Al2WO6 in P-31m, #162
functional: hybrid DFT (HSE06)
energy of formation: -2.63 eV/atom

Ag2BeSnSe4 in I-4
functional: hybrid DFT (HSE06)
calculated least direct gap: 1.41 eV
calculated band gap with spin-orbit coupling: 1.35 eV

NbI2Br2 in Immm, #71
functional: r2SCAN+rVV10
lattice thermal conductivity in its best direction at 300 K by the Boltzmann equation in r2SCAN: 2.62 W/(m K)

Ni4AlSi3 in R3, #146
functional: DFT (r2SCAN)
density: 6.39 g/cm³
energy above competing phases: 39 meV/atom
cohesive energy: 5.02 eV/atom
states at Fermi level: 0.24 per eV per atom

HfZr2N4 in Cmcm
functional: a fit to the RPA's screening (on r2SCAN's bands)
inverse range of the screening: 1.46 Å⁻¹

ZnGa2GeN4 in Pmn21, #31
functional: hybrid DFT (HSE06)
calculated least direct gap: 3.23 eV
calculated band gap with spin-orbit coupling: 3.22 eV
lab value: ZnGa2GeN4 (alloy, P63mc): band gap = 3.02 eV

HfTi2O in Cmmm
functional: DFT (r2SCAN)
net moment: 0.00 μB/atom

MgGeTeO6 in P42nm, #102
functional: DFT (r2SCAN)
volume: 10.3 Å³/atom

alpha-Sr2VO4 in I4/mmm, #139
functional: DFT (r2SCAN)
contrast of the reflectance between polarisations at 633 nm: 6 points
redness a* less yellowness b*: -7.0

MgHgSi2As4 in I-4, #82
functional: r2SCANh
remark: without LO-TO splitting
top optical phonon: 396 cm-1

CuInSiS4 in I-4
functional: phonons at Γ and the response to a field (r2SCAN+rVV10)
static permittivity, as AMSET was given it: 9.0
polar phonon's effective energy: 30 meV

KZnScTe3 in Cmcm, #63
functional: hybrid DFT (HSE06)
highest vibration at Γ, without the longitudinal shift, in HSE06: 243 cm⁻¹
scattering efficiency of the strongest Raman line above 50 cm⁻¹ in HSE06: 853.8 10⁻⁹ per cm and steradian
scattering efficiency of all the Raman lines above 50 cm⁻¹, longitudinal ones aside, in HSE06: 2084.8 10⁻⁹ per cm and steradian
share of the strongest Raman line in the spectrum's area, in HSE06: 41 %

magnesium metaphosphate in C2/c, #15, temperature: 300
functional: Boltzmann equation in PET-MAD, on a structure that the potential relaxed and DFT didn't
free path beyond which half of the heat is carried at 300 K by the Boltzmann equation in a learned potential: 16.0 nm
lattice thermal conductivity along a at 300 K by the Boltzmann equation in a learned potential: 4.65 W/(m K)
lattice thermal conductivity along b at 300 K by the Boltzmann equation in a learned potential: 5.11 W/(m K)

B2 ScZn in Pm-3m
functional: r2SCAN, with independent particles
film's extinction coefficient k at 193 nm: 2.88
film's refractive index n at 193 nm: 1.37
thickness for an optical density of 3 at 193 nm: 38 nm

super-Cmcm indium antimonide
functional: r2SCAN+rVV10
volume: 27.9 Å³/atom
lab value: InSb (F-43m): volume = 33.98 Å³/atom (diffraction)

Sr2Si5N8 in Pmn21, #31
functional: hybrid DFT (HSE06)
calculated band gap: 4.46 eV
lab value: optical gap = 4.4 eV (approximate, reflection spectrum)

Mg4Zr3 in R-3m, #166
functional: r2SCAN, for the best-conducting or the mean polarisation
energy of the lowest plasmon for the best-conducting or the mean polarisation: 13.74 eV

ilmenite sodium bismuthate
functional: r2SCANh
static permittivity: 9.2

LuTiB4 in P6/mmm
functional: DFT (r2SCAN)
density: 7.58 g/cm³
energy above competing phases: 15 meV/atom
cohesive energy: 6.56 eV/atom
states at Fermi level: 0.22 per eV per atom

Ta2Ge in Pnma, #62
functional: r2SCAN+rVV10
energy of formation: -0.40 eV/atom

TlIn5S8 in Cm, #8
functional: r2SCAN+rVV10
density: 5.23 g/cm³
energy above competing phases: 4 meV/atom
cohesive energy: 3.63 eV/atom

AlGeO3 in P-31m, #162
functional: DFT (r2SCAN)
remark: without LO-TO splitting
top optical phonon: 821 cm-1

rock salt hafnium carbide in Fm-3m, #225
functional: r2SCAN, with independent particles
film's extinction coefficient k at 193 nm: 1.70
film's refractive index n at 193 nm: 2.14

Ba2Cu2O5 in Pna21, #33
functional: r2SCAN+U
bulk modulus: 43 GPa

CaNi3Cu2 in P6/mmm, #191
functional: revTPSS
volume: 13.5 Å³/atom

CdZn2Te3 in Cc, #9
functional: DFT (r2SCAN)
lattice thermal conductivity in its best direction at 300 K by the Boltzmann equation in r2SCAN: 6.38 W/(m K)

Ba2TaO4 in I4/mmm, #139, start: PBEsol
functional: G₀W₀@PBEsol
quasiparticle weight Z at the Fermi level by G0W0 from PBEsol: 0.625
narrowing of the bands at the Fermi level by G0W0 from PBEsol: 2 %
occupied bandwidth by G0W0 from PBEsol: 1.31 eV

LaOsGe3 in I4mm, #107, (100) surface plane
functional: DFT (r2SCAN)
surface energy: 1.23 J/m2

TiNb4C4 in I4/m, #87
functional: DFT (r2SCAN)
volume: 12.3 Å³/atom

Sc6Te2S in P21/c, #14
functional: DFT (r2SCAN)
phonon-limited resistivity at 300 K along the best direction in r2SCAN: 169.68 μΩ cm

Li7TaO6 in R3
functional: r2SCANh
calculated least direct gap: 6.16 eV
density: 4.25 g/cm³
energy above competing phases: 35 meV/atom

B3 beryllium selenide, temperature: 300
functional: hybrid DFT (HSE06)
lattice thermal conductivity in its best direction at 300 K by the Boltzmann equation in HSE06: 109.45 W/(m K)
mean lattice thermal conductivity with one isotope of each element at 300 K by the Boltzmann equation in HSE06: 279.87 W/(m K)
share of the heat-carrying phonons' scattering that is by four-phonon collisions at 300 K by the Boltzmann equation in HSE06: 8.0 %
free path beyond which half of the heat is carried at 300 K by the Boltzmann equation in HSE06: 138.4 nm
lattice thermal conductivity along a at 300 K by the Boltzmann equation in HSE06: 109.45 W/(m K)
lattice thermal conductivity along b at 300 K by the Boltzmann equation in HSE06: 109.45 W/(m K)